We ran LDA on W₃TiCN₃ [P4mm] and found that its average DOS within approximately ±0.2 eV of the Fermi level is 0.446 states/eV per atom.

We ran r2SCAN on HfZrC2 [P4/mmm] and found that its average DOS within approximately ±0.2 eV of the Fermi level is 0.117 states/eV per atom.

We ran MACE-MPA-0 (machine-learned potential) on ordered Sn₀.₁Ge₀.₃Si₀.₆ [R3m] (remark: without LO-TO splitting) and found that its top zone-centre optical mode is 403 cm^-1.

We ran HSE06 on yttrium tantalate (YTaO₄) [Cmc2₁] (using the LaTaO₄ cell parameters) and found that its nearest-neighbor distance averaged over all atoms is 2.009 Å and its average distance from the Y site to its 9 nearest neighbors is 2.613 Å.

We ran OFR2 on Sc2PtGa3 [P3m1] and found that its volume is 17.6 Å^3/atom.

We ran PBEsol on wurtzite aluminum nitride and found that its volume is 10.5 Å^3/atom. Measurements on it find a volume of 10.43 Å³/atom (diffraction).

We ran PBEsol on BeZn₃Te₄ [R3m] (applied [11̄00]–[0001] shear of +4.5%) and found that its low-frequency dielectric constant is 10.8.

When TiSi3C4 [P3m1] (+2.4% uniaxial strain along [0001], other dimensions held) is calculated with DD-RSH-CAM, the calculated Eg^dir is 2.138 eV.

We ran HSE06 on Be2ZnHgS4 [P-42m] (+1% biaxial strain in the (001) plane, other dimensions held) and found that its calculated Eg^dir is 2.938 eV, its energy relative to the unstrained structure is 1.931 meV atom⁻¹ and its average in-plane stress (tensile positive) is 1.664 GPa.

When YLiSTe [R3̄m] is calculated with LDA, the volume is 23.5 Å^3/atom.

When Ti₂SnN [R3̄m] (using the Ti₂GeN cell parameters) is calculated with HSE06, the wavenumber of the lowest-lying optical phonon at the Brillouin zone centre (negative if imaginary) is 133.9 cm^-1.

When SnSSe [P6₃mc] is calculated with r2SCAN+D3(BJ), the volume is 24.6 Å^3/atom.

We ran HISS on AgSn₂ [Fm3̄m] (remark: without LO-TO splitting) and found that its top zone-centre optical mode is 119 cm^-1.

We ran AM05 on fluorite-type cobalt disilicide [Fm3̄m] and found that its average DOS within approximately ±0.4 eV of the Fermi level is 0.320 states/eV per atom.

When Ga₂SeSTe [Cc] is calculated with LDA, the calculated Eg^dir is 1.772 eV.

When Zr2PtSi2 [Immm] is calculated with PBEsol, the compression modulus is 178 GPa.